Computed values

According to GGA-PBEsol, SrCaVO<sub>4</sub> [I4mm] (-2.4% uniaxial strain along [001]) has a lattice constant a of 3.767 Å, a lattice constant c of 11.97 Å, a density of 4.744 g/cm³, a mean distance to the nearest neighbour of 2.021 Å, a shortest distance from Sr to its first shell of neighbours of 2.323 Å and a longest distance from Sr to its first shell of neighbours of 2.674 Å.
According to r2SCAN+rVV10, fcc platinum has a density of states within about 0.2 eV of the Fermi level of 1.729 states/eV per atom, a mean Fermi velocity of 4.341 10⁵ m/s, a shear modulus (Hill average) of 58.38 GPa, a Young's modulus (Hill average) of 163.9 GPa, an elastic constant C11 of 346.4 GPa and an elastic constant C12 of 252.5 GPa. As measured, Pt (Fm-3m) has a shear modulus of 62.2 GPa, a Young's modulus of 168 GPa (isotropic), a C11 of 347 GPa (fcc) and a C12 of 251 GPa (cubic, single crystal, 298 K).
According to GGA-PBE, AlSb [F-43m] (+3% biaxial strain in the (001) plane, other dimensions held) has a computed band gap of 0.75 eV. In experiments on unstrained AlSb (zincblende, F-43m), the band gap is 1.6 eV (0 K).
At the GGA-PBE level, Au<sub>2</sub>Ga [P6<sub>3</sub>/mmc] shows a density of states within about 0.2 eV of the Fermi level of 0.311 states/eV per atom.
According to rev-vdW-DF2, WSnSe4 [P-6m2] (+2.4% biaxial strain in the (0001) plane) (remark: doubtful) has an energy relative to the unstrained cell of 9.713 meV/atom.
According to DFT-LDA, Ga4Se3S [P3m1] (-1.5% biaxial strain in the (0001) plane) has a mean electron effective mass of 0.18 electron masses.
According to PBE+D3(BJ), HfV<sub>4</sub>S<sub>5</sub>Se<sub>5</sub> [P3m1] has a density of 5.590 g/cm³, a mean distance to the nearest neighbour of 2.443 Å, a lattice constant a of 3.345 Å, a lattice constant c of 28.73 Å and a mean distance from the V site to its 6 nearest neighbours of 2.419 Å.
According to GGA-PBE, Mg<sub>2</sub>ZnO<sub>3</sub> [P-3m1] (+3% uniaxial strain along [0001]) has a volume of 10.0 Å³ per atom.
At the rigid-ion Morse (force field) level, alpha-quartz GeO2 [P3221] (at 1.5 GPa) shows a lowest optical phonon at the zone centre (negative if imaginary) of 137.8 cm⁻¹.
According to PBE0@PBE, cesium thallium trichloride (CsTlCl<sub>3</sub>) [Fm-3m] (-1% biaxial strain in the (001) plane) has a computed band gap of 2.20 eV. As measured, unstrained CsTlCl3 (perovskite) has an optical gap of 2.5 eV (approximate).
At the r2SCAN+SOC level, rocksalt scandium antimonide [Fm-3m] (on the lattice of ScBi) shows a computed band gap of 0.00 eV.
At the GGA-PBE level, TiBiO<sub>3</sub> [Pm-3m] shows a volume of 12.5 Å³ per atom.
According to r²SCAN, Na2FeO4 [Cmcm] (-1.6% biaxial strain in the (001) plane) has a largest spin moment on one atom of 1.299 μB.
At the GGA-PBEsol level, Pd<sub>4</sub>GeSi<sub>3</sub> [R3] shows a density of states within about 0.2 eV of the Fermi level of 0.290 states/eV per atom.
At the GGA-PBEsol level, a 2D sheet of WMoO<sub>6</sub> (-1% biaxial strain in its plane) (remark: doubtful) shows an ionization potential of 8.79 eV.
At the GGA-PBE level, ilmenite-type manganese metastannate (-2.25% biaxial strain in the (0001) plane, other dimensions held) shows a net magnetic moment of 0.00 μB per atom.
At the r²SCAN level, lead hafnate (PbHfO<sub>3</sub>) [P4mm] (remark: doubtful) shows a lattice constant c of 4.212 Å.
At the DFT-LDA level, fcc ruthenium shows a bulk modulus of 362 GPa. In experiments on Ru (P63/mmc), the bulk modulus is 320.8 GPa (298 K, isothermal).
According to GGA-PBE, AlGe<sub>2</sub>TaO<sub>6</sub> [Fm-3m] has a computed band gap of 2.05 eV.
According to GGA-PBE, CrMoRu6 [Pmm2] has a density of 11.35 g/cm³, a mean distance to the nearest neighbour of 2.650 Å, a lattice constant a of 4.296 Å, a lattice constant b of 5.450 Å, a lattice constant c of 4.713 Å and a mean distance from the Ru site to its 12 nearest neighbours of 2.693 Å.
At the GGA-PBE level, La<sub>2</sub>Ag<sub>4</sub>MgIn [P4/mmm] shows a volume of 24.0 Å³ per atom.
According to rev-vdW-DF2, GST124 (GeSb<sub>2</sub>Te<sub>4</sub>) [R3m] (+1.8% shear strain between [1-100] and [11-20]) has an energy relative to the unstrained cell of 0.901 meV/atom and a shear stress of 0.514 GPa.
According to GGA-PBEsol, NaLiAl<sub>2</sub>Se<sub>4</sub> [C222<sub>1</sub>] has a formation energy of -0.99 eV per atom.
At the GGA-PBEsol level, RuCoNiAl6 [P3m1] shows a density of 4.585 g/cm³, a mean distance to the nearest neighbour of 2.436 Å, a lattice constant a of 4.013 Å, a lattice constant c of 9.881 Å and a mean distance from the Al site to its first shell of neighbours of 2.660 Å.
According to GGA-PBEsol, ScInN<sub>2</sub> [R-3m] (remark: without LO-TO splitting) has a highest zone-center phonon frequency of 580 cm⁻¹.
According to DFT-LDA, SnBi<sub>2</sub>Sb<sub>2</sub>Te<sub>7</sub> [P3m1] has a computed band gap of 0.16 eV.
According to GGA-PBEsol, W<sub>3</sub>MoO<sub>12</sub> [P4/mmm] has a bulk modulus of 241 GPa.
According to MACE-MPA-0 (machine-learned potential), In<sub>2</sub>PAs [P-4m2] (+1% uniaxial strain along [100]) has an energy relative to the unstrained cell of 0.600 meV/atom and a uniaxial stress, positive in tension of 0.676 GPa.
At the SevenNet-0 (machine-learned potential) level, GeSi<sub>4</sub>C<sub>4</sub>Sn [P3m1] (+1.6% biaxial strain in the (11-20) plane) shows an energy relative to the unstrained cell of 5.576 meV/atom and a mean in-plane stress, positive in tension of 4.104 GPa.
According to r²SCAN, Cr2OF5 [C2] has a net magnetic moment of 0.62 μB per atom.
At the DFT-LDA level, BaFI [F-43m] (at 4 GPa) shows a lattice constant a of 7.164 Å, a density of 5.117 g/cm³, a mean distance to the nearest neighbour of 3.102 Å and a mean distance from the I site to its 4 nearest neighbours of 3.102 Å. Experiment gives BaFI (P4/nmm) a density of 5.45 g/cm³ (Eu-doped).
According to PET-MAD-S 1.6 (machine-learned potential), KCu2TaSe4 [Ama2] (+1% biaxial strain in the (010) plane) has a volume of 26.5 Å³ per atom. When unstrained KCu2TaSe4 (Ama2) is measured, the volume is 25.52 Å³/atom (diffraction).